DFT results

tetragonal Li₂BrI (No. 122)
functional: r2SCAN+D4
theoretical min. direct gap: 5.044 eV

(001) monoclinic InGaAl₂O₆ surface (No. 15), 5.2 Å thick film
functional: HSE
theoretical min. direct gap: 3.078 eV

(010) monoclinic CdSnZnO₃ surface (No. 11), 8.8 Å thick film
functional: HSE
remark: doubtful
theoretical min. direct gap: 1.943 eV

(10-10) trigonal Pb₅SnS₄Se₂ surface (No. 164), 7.3 Å thick film
functional: HSE
theoretical min. direct gap: 1.488 eV

trigonal MgCdSSe (No. 156)
functional: GGA-PBEsol
theoretical min. direct gap: 1.650 eV

orthorhombic copper sesquioxide (Cu₂O₃) (No. 43), (110) surface, 11.2 Å thick film
functional: HSE
theoretical min. direct gap: 0.919 eV

(10-10) trigonal Rb₂Sb₂Al₂O₇ surface (No. 164), 14.8 Å thick film
functional: HSEsol
theoretical min. direct gap: 0.751 eV

BaPdP (P63/mmc), (11-20) surface, 8.3 Å film
functional: HISS+SOC
remark: doubtful
theoretical min. direct gap: 0.364 eV

Lu2TlF7 (Cmmm), (100) surface, 3.4 Å film
functional: HSE
theoretical min. direct gap: 6.843 eV

α-dirubidium telluride (No. 62)
functional: HISS
theoretical min. direct gap: 2.770 eV

MgS (P42/mnm), (001) surface, 10.2 Å film
functional: HSE
theoretical min. direct gap: 4.209 eV

MgCdZn3Te5, (010) film, about 9 Å thick (on the ordered crystal's own axes), with Se for the outermost Te
functional: r²SCAN
theoretical min. direct gap: 2.110 eV

α-copper(I) gallium oxide
functional: HSE
theoretical min. direct gap: 3.831 eV
expt.: CuGaO2 (Pna21): band gap 1.47 eV (powder, diffuse reflectance absorption edge)

(11-20) trigonal Sr₃SSe₂ surface (No. 164), 4.3 Å thick film
functional: HSE
theoretical min. direct gap: 3.287 eV

(110) monoclinic Lu₂Zr₂O₇ surface (No. 12), 5.4 Å thick film
functional: HSE
theoretical min. direct gap: 4.836 eV

(11-20) rhombohedral InGaNAs surface (No. 160), 5.6 Å thick film
functional: LDA
theoretical min. direct gap: 0.492 eV

(010) orthorhombic Cd₅S₃SeTe surface (No. 44), 8.5 Å thick film
functional: HISS
theoretical min. direct gap: 2.150 eV

(100) tetragonal TlHBr₂ surface (No. 140), 7.3 Å thick film
functional: TASK
theoretical min. direct gap: 4.888 eV

triclinic NbS₂F₂ (No. 2), two-dimensional structure, 2-layer-thick film
functional: HSE06+D3
theoretical min. direct gap: 2.921 eV

ZrW2O8 (P-3m1), sheet, 1 layer
functional: mBEEF
theoretical min. direct gap: 3.935 eV
expt.: bulk ZrW2O8 (P213): band gap 4.0 eV

monoclinic diindium pentatelluride (In₂Te₅) (No. 12), two-dimensional structure, number of layers: 1
functional: r2SCAN+D3(BJ)
theoretical min. direct gap: 1.587 eV

(010) monoclinic Bi₃SbTe₆ surface (No. 11), 8.6 Å thick film
functional: HISS
theoretical min. direct gap: 1.488 eV

stishovite (silicon(IV) oxide), (100) surface, 6.3 Å thick film
functional: r²SCAN
theoretical min. direct gap: 5.558 eV
expt.: bulk SiO2 (P42/mnm): optical gap 8.75 eV (single crystal, 290 K, optical absorption threshold)

(11-20) trigonal SrPb₂Te₃ surface (No. 164), 6.9 Å thick film
functional: HSE
theoretical min. direct gap: 0.992 eV

(100) orthorhombic PtSnS surface (No. 29), 15.3 Å thick film
functional: HSE12
theoretical min. direct gap: 0.674 eV

hexagonal BaTlSb (No. 186)
functional: HISS
theoretical min. direct gap: 1.518 eV

CuBO2 (I-42d), (110) surface, 15.2 Å film
functional: HISS
theoretical min. direct gap: 4.058 eV

(10-10) rhombohedral LiSnS₂ surface (No. 166), 4.3 Å thick film
functional: HSE
remark: doubtful: a label or description may not fit the structure that was computed
theoretical min. direct gap: 1.714 eV

TaO2I (Cmcm), sheet, 1 layer
functional: HSE06+D3
theoretical min. direct gap: 1.997 eV

(100) monoclinic BaSF surface (No. 12), 8.8 Å thick film
functional: HSE12s
theoretical min. direct gap: 2.819 eV
expt.: bulk BaSF (C2/m): band gap 2.7 eV (optical reflectance)

(010) monoclinic Sr₂Bi₂O₂Se₃ surface (No. 12), 4.1 Å thick film
functional: HSE12
theoretical min. direct gap: 3.362 eV

orthorhombic Al₃PAs₂ (No. 44)
functional: r²SCAN
theoretical min. direct gap: 1.934 eV